Computed values

Experiment gives MgGeO3 (Pbca) an optical gap of 5.68 eV (polycrystal, 295 K, diffuse reflectance). According to GGA-PBEsol, clinopyroxene MgGeO₃ has a calculated Eg (direct) of 2.734 eV.